1. CrRu2Si (space group Fm-3m): PBEsol (remark: not the ground state) lattice constant a 5.855 Å, density 9.340 g/cm³, mean distance to the nearest neighbour 2.535 Å, shortest distance between two atoms 2.535 Å
2. WTiSi<sub>4</sub> (space group F222, No. 22), neutral titanium vacancy, 36-atom cell, from the pure elements: PET-OMAD-S (machine-learned potential) defect formation energy 3.27 eV
3. barium chloride (BaCl<sub>2</sub>), thin film exposing the (10-10) face, about 14 Å thick, with Br for the outermost Cl: HSE06@PBE calculated band gap 5.71 eV
4. AlB2-type yttrium diboride(11-20) surface (space group P6/mmm, No. 191), 6.5 Å film: r2SCAN surface energy 2.01 J/m²
5. scandium monotelluride (ScTe) (space group P6<sub>3</sub>/mmc, No. 194), chlorine atom occupying a tellurium lattice site (site 1 of 2), 25% Cl: r2SCAN density of states within about 0.4 eV of the Fermi level 0.791 states/eV per atom
6. Mg<sub>2</sub>SSe(11-20) surface (space group R-3m, No. 166), 5.6 Å film: r2SCAN (remark: doubtful: it includes the strain energy of another functional's geometry) surface energy 1.04 J/m²
7. KCaCO3F (space group P-6m2), (11-20) surface, 7.7 Å film: PBE electron affinity 1.89 eV
8. PtIrSi<sub>2</sub> (space group P2<sub>1</sub>/m, No. 11): PBEsol density of states within about 0.2 eV of the Fermi level 0.131 states/eV per atom
9. GaAlN<sub>2</sub> (space group R-3m, No. 166), neutral gallium vacancy, 28-atom cell: WC (remark: doubtful: the moment doesn't fit the electron count, so bands are partly filled on this k-mesh) net spin moment of the cell 0.584 μB, largest spin moment on one atom 0.036 μB
10. B20 CoSi (space group P213), (001) surface, 4.4 Å film: PBE (remark: doubtful: it includes the strain energy of another functional's geometry) surface energy 2.05 J/m²
11. tsumoite (bismuth monotelluride), neutral bismuth vacancy (site 2 of 3), 36-atom cell, Bi-rich: MACE-MPA-0+D3(BJ) (machine-learned potential) defect formation energy 1.40 eV
12. gamma-gallium selenide, 2D form, 3 layers: GLLB-SC hole mass (harmonic mean over directions) 2.934 m_e
13. K2AgBiSb2 (space group P-4m2): PBEsol density of states within about 0.4 eV of the Fermi level 0.149 states/eV per atom
14. titanium disulfide (TiS<sub>2</sub>) (space group P-3m1, No. 164), 2D form, 2 layers: PBE+D3(BJ) cleavage energy 0.56 J/m²
15. CdHgZn3S5 (space group R3m): PBEsol energy of formation -0.61 eV per atom
16. gallium phosphide (GaP), thin film exposing the (110) face, about 10 Å thick, with N for the outermost P: PBEsol mean distance to the nearest neighbour 2.129 Å, height between the outermost atoms 6.745 Å, distance from a replaced site to the nearest atom of the rest of the film 1.923 Å
17. InMnNi<sub>2</sub> (space group Fm-3m, No. 225), neutral manganese vacancy, 32-atom cell: r2SCAN density of states within about 0.4 eV of the Fermi level 0.553 states/eV per atom, spin polarisation near the Fermi level -35.11 %, net spin moment of the cell 34.8 μB, largest spin moment on one atom 3.781 μB
18. α-germanium selenide, 2D form, 2 layers: PBE electron affinity 3.44 eV [experiment: GeSe (Pnma): electron affinity = 4.27 eV (ionisation energy less the band gap)]
19. Al<sub>6</sub>SbAs<sub>4</sub>P (space group Cm, No. 8): GFN1-xTB (tight binding) transverse speed of sound in a polycrystal 2.685 km/s, elastic Debye temperature 319.2 K
20. Zr<sub>3</sub>HfO<sub>8</sub> (space group Pmm2, No. 25): PBE lattice constant a 3.617 Å, lattice constant b 7.232 Å, lattice constant c 5.272 Å
21. RuAl2 (space group Fddd), neutral Li interstitial, 24-atom cell: r2SCAN largest shift of a host atom 0.330 Å
22. W<sub>2</sub>GeSi<sub>3</sub> (space group Amm2, No. 38): PBE energy of formation -0.21 eV per atom
23. monoclinic gallium telluride (space group C2/m, No. 12): GLLB-SC calculated smallest direct gap 1.301 eV [experiment: band gap = 1.66 eV (monoclinic layered, photoluminescence)]
24. cubic mercury telluride: PBEsol volume 34.6 Å³ per atom [experiment: volume = 33.50 Å³/atom (diffraction)]